LuSc2N3 in Immm, #71 (ε = +2.4% along [001], all other strain components zero) was studied in PBE, where its min. optical phonon freq. at Γ (imag. as negative) equals 147.1 1/cm.

Within r2SCAN, KTlBr2 in P-3m1, #164 is found to have a min. optical phonon freq. at Γ (imag. as negative) of 37.95 1/cm.

Within PBE+SOC, B2 MgAg (uniaxial [110] strain of +3%) is found to have a min. optical phonon freq. at Γ (imag. as negative) of 181.8 1/cm.

Within LDA, Ba2OBr2 in Ibam, #72 is found to have a min. optical phonon freq. at Γ (imag. as negative) of 60.71 1/cm.

WMoS3Se in P3m1, #156 ((0001) in-plane biaxial strain of -3%) was studied in PBE+D3(BJ), where its min. optical phonon freq. at Γ (imag. as negative) equals 34.82 1/cm, its average ε∞ equals 12.71 and its zero-frequency electronic refractive index (directional average) equals 3.565.

Within PET-OMAD-S (machine-learned potential), CdZnSe2 in P-4m2, #115 is found to have a min. optical phonon freq. at Γ (imag. as negative) of 54.47 1/cm.

Within PET-OMat-S (machine-learned potential), Cd3SSeTe in P3m1 is found to have a min. optical phonon freq. at Γ (imag. as negative) of 26.51 1/cm.

Ac2ZnSn in Fm-3m, #225 ((001) in-plane biaxial strain of -0.5%) was studied in r2SCAN, where its min. optical phonon freq. at Γ (imag. as negative) equals 81.25 1/cm.

Fe3Co3Mg2C2 in P4mm, #99 was studied in PET-OMat-S (machine-learned potential), where its min. optical phonon freq. at Γ (imag. as negative) equals 122.2 1/cm.

Within r2SCAN, V2MoRu in Fm-3m, #225 (at 1.5 gigapascals) is found to have a min. optical phonon freq. at Γ (imag. as negative) of 203.3 1/cm.

BaCdFeH6 in F-43m, #216 (in the BaSrFeH6 lattice) was studied in PBEsol, where its min. optical phonon freq. at Γ (imag. as negative) equals -64.50 1/cm and its average ε∞ equals 8.121.

rhombohedral double perovskite Ba2BiTaO6 was studied in SevenNet-0+D3(BJ) (machine-learned potential), where its min. optical phonon freq. at Γ (imag. as negative) equals 27.97 1/cm.

TiCo in Pm-3m, #221 ((001) in-plane biaxial strain of +1.5%) was studied in PBEsol, where its min. optical phonon freq. at Γ (imag. as negative) equals 226.2 1/cm.

Within r2SCAN, cubic spinel Ge3N4 is found to have a min. optical phonon freq. at Γ (imag. as negative) of 155.2 1/cm, an average ε∞ of 6.312, a zero-frequency electronic refractive index (directional average) of 2.512 and a refractive index difference ne − no of 0.000. Experiment gives Ge3N4 (Fd-3m) a refractive index of 2.4 (Brillouin scattering combined with laser ultrasonics).

NiMo2 in P-3m1, #164 was studied in PBEsol, where its min. optical phonon freq. at Γ (imag. as negative) equals 60.13 1/cm.

α-Zr (uniaxial [11-20] strain of +1%) was studied in PBE, where its min. optical phonon freq. at Γ (imag. as negative) equals 75.91 1/cm.